Measurements on unstrained CV2 (Pbcn) find a volume of 10.99 Å³/atom (diffraction). HSE06 gives CV<sub>2</sub> (space group No. 164) (+2% strain applied along the [0001] axis) a cell volume per atom of 10.6 Å³ per atom.

HSEsol+SOC gives Sr<sub>2</sub>Ag<sub>3</sub>In intermetallic (space group No. 8) (under 2 GPa pressure) a cell volume per atom of 25.0 Å³ per atom.